Computed values

| crystal | space group | theory | volume [Å³/atom] | lab value |
|---|---|---|---|---|
| Ag3Cl2F3 | Cm | r²SCAN | 19.9 | - |
| Al2Ag9Sr3 | Immm | r²SCAN | 22.4 | - |
| RbPb2F7 | Cmmm | r²SCAN | 18.4 | - |
| Al3HfSc5 | P63/mcm | r²SCAN | 20.9 | - |
| PuCaSr2O6 | P21/c | r²SCAN+U | 15.0 | - |
| Sr3TiNb2O9 | P-3m1 | r²SCAN+U | 12.8 | - |
| CsRb3K4I8 | R-3m | r²SCAN+rVV10 | 46.7 | - |
| Co2FeV2 | Cmc21 | r²SCAN | 11.8 | - |
| VRb2Se3 | C2/m | r²SCAN+rVV10 | 33.0 | - |
| GaZnSb2 | I-42d | r²SCAN+rVV10 | 27.7 | - |
| In3Pd2Rh | P4/mmm | r²SCAN | 17.1 | - |
| Mg2Y2Ge3 | C2/m | r²SCAN | 23.0 | - |
| NaErSi2O6 | C2/c | r²SCAN | 12.3 | - |
| Re2PdBa4O12 | C2/m | r²SCAN | 14.4 | - |
| Sn3AgSr2 | Pmm2 | r²SCAN | 31.1 | - |
| CoRhAl2 | P4/mmm | r²SCAN | 12.5 | - |
| Zn2(HPO3)2·5H2O | P-1 | r²SCAN | 9.9 | volume = 10.13 Å³/atom (diffraction) |
| ZnRhRuZr | Pmmm | r²SCAN | 15.2 | - |
| BaSO4 | Cmcm | r²SCAN | 17.0 | BaSO4 (Pnma): volume = 14.45 Å³/atom (diffraction) |
| Mn3V2Hf | P4/mmm | r²SCAN | 15.0 | - |
| NbCuSe2 | P21/m | r²SCAN | 18.9 | - |
| Pt2SbAs | P3m1 | r²SCAN | 21.4 | - |
| Ga6Ru | Cmcm | r²SCAN | 16.1 | - |
| Ir4Ba3Ge4 | I-43m | r²SCAN | 22.1 | - |